Calculated properties

Compound	Symmetry	Theory	Remark	Result	lab value
TiHCl2	C2/m	r2SCAN+U	-	formation energy -1.3 eV per atom	-
Sc5Ge3	#193	r²SCAN	-	formation energy -0.9 eV per atom	-
Be2B3	#166	GGA-PBE	-	net magnetic moment 0.0 μB per atom	-
PdGeSe	#216	r2SCAN+rVV10	-	volume 19 Å³ per atom	-
cubic rubidium selenide	-	AFQMC on cohesion (against r2SCAN+rVV10)	-	correction by AFQMC to the cohesive energy -0.05 eV per atom	-
CrCaN2	#129	GGA-PBE	-	formation energy -0.8 eV per atom	-
LuHf2TaO8	C2	HSE	-	calculated least direct gap 5.53 eV	-
RbOH·3H2O	#8	r²SCAN	-	formation energy -1.1 eV per atom	-
Mn3O2F6	#12	r2SCAN+U	-	net magnetic moment 0.0 μB per atom	-
Ra2NaIO6	#194	r²SCAN	the crystal is unstable	energy to give off O2 2.29 eV per molecule	-
Cu2CoI4	I-42m	r2SCAN+U+rVV10	-	net magnetic moment 0.0 μB per atom	-
rhombohedral lanthanum gallate	#167	an optimally tuned hybrid (PBE-based, with a spin-orbit correction)	-	calculated excess of the least direct gap over the band gap, by the optimally tuned hybrid 0.12 eV	-
NiBrCl2	#2	r2SCAN+rVV10	-	density 3.63 g/cm³; energy above competing phases 53 meV/atom; cohesive energy 3.05 eV/atom	-
AlScF6	#225	DD-r2SCANH	-	calculated band gap 13.9 eV	-
Hg3CsCl5	#63	r2SCAN+rVV10	-	density 5.78 g/cm³; cohesive energy 2.18 eV/atom	-
Hg3Tl2Se4	#15	r²SCAN	-	density 8.36 g/cm³; energy above competing phases -22 meV/atom; cohesive energy 2.09 eV/atom	-
Cr2NaO4	#11	r2SCAN+U	-	formation energy -2.2 eV per atom	-
thallium bromide	#187	GGA-PBE	-	volume 53 Å³ per atom	TlBr (Pm-3m): volume 31.52 Å³/atom (diffraction)
YCo3Zn2	P6/mmm	GGA-PBE	-	formation energy -0.2 eV per atom	-
BeCu2YSi	#107	GGA-PBE	-	bulk modulus 108 GPa	-
Os4EuNaP4	#123	r²SCAN	-	volume 17 Å³ per atom	-
SrCs4S3	#36	HSE	-	calculated least direct gap 3.21 eV	-
rutile nickel fluoride	#136	r2SCAN+U	-	mean altermagnetic splitting 0.050 eV; lead of the best altermagnetic order over the best other 4.1 meV per magnetic atom	-
Na4CO3F2	#1	r²SCAN	-	density 2.55 g/cm³; cohesive energy 4.48 eV/atom	-